Compound  Symmetry  System  Method  Theoretical direct gap Eg,dir [eV]  measured
In4Se3S  P3m1  -1% biaxial strain in the (0001) plane  PBE+D4  0.578  -
Ga5AlP6  P3m1  -  r2SCAN+rVV10  1.821  -
GeSiN₂O  No. 4  (100) in-plane biaxial strain of +0.75%  GW (G0W0 from PBE)  5.615  -
HfZrN2O  Cm  +1.5% biaxial strain in the (010) plane  mBJ  2.776  -
rock-salt CsCl  -  -  GW (G0W0 from PBE)  7.598  CsCl (CsCl type, Pm-3m): band gap = 8.3 eV (mostly low-temperature values)
Ga₄Al₂PAs₅  No. 8  -  GGA-PBEsol  0.925  -
NaAgO  No. 139  [001] axis strained uniaxially by +2%  optB88-vdW  1.389  -
SnSi5C6  P3m1  at 1.5 GPa  HSE06@PBE  3.356  -
MgSiN₂  No. 160  -  GW (G0W0 from PBE)  2.987  MgSiN2 (Pna21): smallest direct gap = 6.35 eV (film, optical transmittance)
MgZnO₂  No. 65  -  GGA-PBE  2.044  MgZnO2 (alloy, P63mc): band gap = 4.5 eV (film)
HfZr3S8  Amm2  -  GGA-PBEsol  0.864  -
tetragonal PbTiO₃  No. 99  -  r²SCAN  2.845  -